Within MACE-MPA-0 (machine-learned potential), D022 Al3Ta (space group #139) is found to have a V/N of 15.3 Å³ per atom. As measured, it has a volume of 15.75 Å³/atom (293 K, diffraction).
cubic Ba-In compound BaIn (space group #221) was studied in vdW-DF-cx, where its V/N equals 37.2 Å³ per atom.
rocksalt CrN was studied in r²SCAN (remark: not the ground state; doubtful), where its V/N equals 9.2 Å³ per atom. Experiment gives it a volume of 8.92 Å³/atom (diffraction).
Within MACE-MPA-0 (machine-learned potential), trigonal Ag-Cu-In compound AgCuIn (space group #156) is found to have a V/N of 17.6 Å³ per atom.